First-principles data

Calculations on the CaBiO<sub>2</sub>Cl (001) surface (P2<sub>1</sub>/m) (14.9 Å thick film) with HSE06 yield a calculated lowest direct bandgap of 4.708 eV.

With HISS, we obtain for Ga<sub>2</sub>TeS (C2/m) a calculated lowest direct bandgap of 1.798 eV and a hole conductivity effective mass (directional harmonic mean) of 0.368 mₑ.

With MVS, we obtain for PtGeS (Pca2<sub>1</sub>) a calculated lowest direct bandgap of 1.869 eV.

Calculations on the CsCuS (100) surface (Cmcm) (5.3 Å thick film) with r2SCAN yield a calculated lowest direct bandgap of 1.560 eV.

Calculations on SrZnF<sub>4</sub> (I4<sub>1</sub>/a) with HSE06 yield a calculated lowest direct bandgap of 7.441 eV.

Calculations on SrLaAgSe<sub>3</sub> (P2<sub>1</sub>/m) with HSE06 yield a calculated lowest direct bandgap of 1.968 eV.

Calculations on the Ba<sub>2</sub>SbSnP (010) surface (P2<sub>1</sub>/m) (6.9 Å thick film) with r2SCAN yield a calculated lowest direct bandgap of 1.066 eV.

Calculations on a two-dimensional (2D) nanosheet of WSSe (Pm) (4 monolayers) with LDA yield a calculated lowest direct bandgap of 1.460 eV. In experiments on WSSe (alloy, P63/mmc), the optical gap is 1.77 eV (1 layer, micro-photoluminescence peak).

With HISS, we obtain for the gallium orthotantalate (010) surface (Pbcn) (11.6 Å thick film) a calculated lowest direct bandgap of 5.780 eV.

Calculations on the Hg<sub>2</sub>SSe (110) surface (I-42d) (8.5 Å thick film) with HISS yield a calculated lowest direct bandgap of 1.680 eV.

With HSE06, we obtain for the MgHg<sub>2</sub>SSe<sub>2</sub> (010) surface (Cmc2<sub>1</sub>) (7.3 Å thick film) a calculated lowest direct bandgap of 2.041 eV.

With LAK, we obtain for the HfFe<sub>4</sub>Ge<sub>6</sub> (001) surface (I-42m) (13.0 Å thick film) (remark: doubtful: the gap is so narrow that the bands may be crossed or inverted) a calculated lowest direct bandgap of 0.105 eV.

Calculations on the lead disulfide (100) surface (Pnnm) (10.8 Å thick film) with HSE06 yield a calculated lowest direct bandgap of 1.208 eV.

Calculations on the Pb<sub>2</sub>SnSSe<sub>2</sub> (11-20) surface (P-3m1) (8.5 Å thick film) with HISS yield a calculated lowest direct bandgap of 1.680 eV.

Calculations on MgBe<sub>2</sub>Se<sub>3</sub> (Cc) with HSE06 yield a calculated lowest direct bandgap of 3.832 eV.

With HISS, we obtain for the MgZn<sub>2</sub>O<sub>3</sub> (11-20) surface (P-3m1) (9.0 Å thick film) a calculated lowest direct bandgap of 3.136 eV. As measured, MgZn2O3 (alloy, P63mc) has a band gap of 3.99 eV (film, optical transmission).

With HSE06, we obtain for the MgTl<sub>2</sub>SiTe<sub>4</sub> (100) surface (I-42m) (12.5 Å thick film) a calculated lowest direct bandgap of 1.393 eV.

With HSEsol, we obtain for the Cs<sub>5</sub>H<sub>4</sub>Br (100) surface (C2/m) (13.2 Å thick film) a calculated lowest direct bandgap of 3.155 eV.

Calculations on CaSbO4 (P-1) with vdW-DF-cx yield a calculated lowest direct bandgap of 2.714 eV.

With HSE06@PBE, we obtain for SnSiO<sub>4</sub> (Cmmm) a calculated lowest direct bandgap of 4.127 eV.

With HSE06, we obtain for the (100) surface of Ca2SnO4 (Pbam) (14.3 Å film) a calculated lowest direct bandgap of 3.125 eV. When bulk Ca2SnO4 (Pbam) is measured, the band gap is 5.05 eV.

Calculations on the BiInSe<sub>3</sub> (010) surface (Pnma) (6.1 Å thick film) with PBEsol yield a calculated lowest direct bandgap of 1.387 eV.

With HSE06, we obtain for the MgY<sub>2</sub>F<sub>8</sub> (001) surface (C2/m) (4.3 Å thick film) a calculated lowest direct bandgap of 9.397 eV.

Calculations on the FrK<sub>2</sub>As (110) surface (Fm-3m) (5.9 Å thick film) with HISS yield a calculated lowest direct bandgap of 0.400 eV.